First-principles data

formula, symmetry, case, theory, remark, result, measured
Mo2SSeTe2, "P3m1, no. 156", -, HSE06+D3(BJ), -, calculated band gap 0.71 eV, -
Mo2Ta3Nb4, "P-3m1, no. 164", -, MACE-MPA-0 (machine-learned potential), -, "single-crystal elastic constant C44 57.09 GPa; VRH Poisson's ratio 0.415; speed of sound (longitudinal, polycrystalline) 4.682 km s⁻¹; transverse sound velocity vt of the polycrystalline aggregate 1.784 km s⁻¹; Debye temperature ΘD from the average sound velocity 231.6 K", -
Cu2KRb3Sb2, "Pm, no. 6", -3.6% [100] uniaxial strain, DD-RSH-CAM, -, calculated minimum vertical band gap 2.059 eV, -
Ba2Bi2O7, C2/m, -3.6% biaxial strain in the (010) plane, r2SCAN, -, average electron effective mass 0.63 m₀, -
In2Pd2AgNi, "P3m1, no. 156", using the NiAgCu2In2 cell parameters, HSE06, -, mean density of states in a window of roughly ±0.2 eV centred on EF 0.318 states/eV per atom, -
Ga2InTeSe2, -, "isolated sheet, uniaxially strained in-plane by +2%, normal to a shortest lattice vector", r2SCAN, -, lattice parameter a 3.936 Å; lattice constant b 20.98 Å; nearest-neighbor distance averaged over all atoms 2.545 Å; vertical distance between the top and bottom atoms 5.281 Å; distance from tellurium to the closest atom in its first coordination shell 2.639 Å; longest Te–neighbour distance in the first coordination sphere 2.807 Å, -
87R-SiC, -, (11-20) plane strained biaxially by +1.2%, r2SCAN, -, "E(ε) − E(0) 5.258 meV per atom; average in-plane normal stress (+ tensile, − compressive) 6.683 GPa", -
CoNiAgAl3, I4/mmm, I4/mmm order with 80% unlike pairs, r2SCAN, -, mass density 6.501 g/cc; nearest-neighbor distance averaged over all atoms 2.509 Å; lattice parameter a 4.053 Å; c 19.06 Å, -
Ba2AgLiTe2F2, "P-4m2, no. 115", -, LDA, -, calculated minimum vertical band gap 1.961 eV, -
Nb5Mn4Ru, P4/mmm, -, mBEEF, doubtful: it includes the strain energy of another functional's geometry, formation energy from the elements -0.10 eV per atom, -
Pt5Cu2Ni, R-3m, -, PBEsol, -, formation energy from the elements 0.01 eV per atom, -
CdSnBe2Te4, C2, -, PBEsol, doubtful: the gap is so narrow that the bands may be inverted, average electron effective mass 0.23 m₀, -
S, "C2/c, no. 15", at 4 gigapascals, HSE06+D3, -, lattice parameter a 12.19 Å; lattice constant b 9.668 Å; c 7.668 Å; mass density 2.482 g/cc; nearest-neighbor distance averaged over all atoms 2.013 Å; distance from sulfur to the closest atom in its first coordination shell 1.997 Å, "S (octahedral (orthorhombic), Fddd) at ambient pressure: density = 2.07 g/cm³ (273 K)"
RuFe2Cr, "P4mm, no. 99", -, PET-OMat-S (machine-learned potential), not the ground state, lowest Γ-point phonon frequency excluding acoustic modes (imaginary reported as negative) 153.0 cm⁻¹, -
NiCoPt5Fe3, "Pm, no. 6", -, TM, -, magnetic moment per atom 1.37 μ_B/atom, -
PbBPO5, P3121, -1.2% biaxial strain in the (10-10) plane, PBEsol, -, average volume per atom 11.7 Å^3/atom, unstrained PbBPO5 (P3121): volume = 11.55 Å³/atom (diffraction)